First-principles data

formula, symmetry, system, functional, result, expt.
lithium bismuth oxide LiBiO3, "C2/m, monoclinic", -, r2SCAN+rVV10, formation energy -1.31 eV per atom, -
Ac3In, Pm-3m, -, r2SCAN+rVV10, density 8.80 g/cm³; cohesive energy 3.81 eV/atom; states at Fermi level 1.567 per eV per atom, -
B2 TlBr, -, -, HSE, theoretical band gap 2.46 eV, band gap 2.68 eV
"Si: silicon with 1 Au, 2 C and 2 H added, and 2 Si removed, structure b269de", -, -, our DFT code (PBEsol), energy from the start -0.39 eV, -
cesium palladium iodide Cs2PdI4, "P4/mmm, tetragonal", -, r2SCAN+rVV10, theoretical band gap 1.19 eV, -
TaReO6, R3, -, r²SCAN, density 7.12 g/cm³; energy above competing phases 17 meV/atom; cohesive energy 6.33 eV/atom, -
CsCl-type TlCl, -, -, an optimally tuned hybrid (PBE-based), tuned share of exact exchange at short range 35.8 %; spread of the Wannier function that it's tuned on 1.95 Å², -
lead tin oxide PbSnO3, "R-3, rhombohedral", -, HSE, theoretical band gap 4.11 eV, "PbSnO3 (Fd-3m): band gap 2.8 eV (powder, UV-vis diffuse reflectance)"
"SnS, doped with 10^17 cm⁻³ Na, grown at 300 °C with anion share 1", -, -, VASP (PBEsol with hybrid band edges), log10 of the holes per cm³ 18.30; supersaturation -0.486 eV, -
BaAmO2, R-3m, -, r²SCAN, magnetic moment 0.00 μB per atom, -
half-Heusler MnPtSb, -, -, r²SCAN, magnetic moment 1.39 μB per atom, saturation moment per atom 1.38 μB (C1b)
CaTaN2, R-3m, -, GGA-PBE, volume 12.2 Å³ per atom, -
SiSeS, "I2_12_12_1, orthorhombic", -, r2SCAN+rVV10, volume 23.7 Å³ per atom, -
TlSc2InSe4, R-3m, no spin, r2SCAN+rVV10, density 5.89 g/cm³; cohesive energy 4.42 eV/atom, -
antifluorite Be2C, -, -, r2SCAN+rVV10, density 2.48 g/cm³; energy above competing phases -297 meV/atom; cohesive energy 5.46 eV/atom, "density 2.44 g/cm³ (X-ray), cohesive energy 5.12 eV per atom (cubic, atomization energy from thermochemical data at 298 K)"
Rh5Te, P4/nmm, -, r²SCAN, density 10.22 g/cm³; energy above competing phases 27 meV/atom; cohesive energy 5.01 eV/atom; states at Fermi level 0.80 per eV per atom, -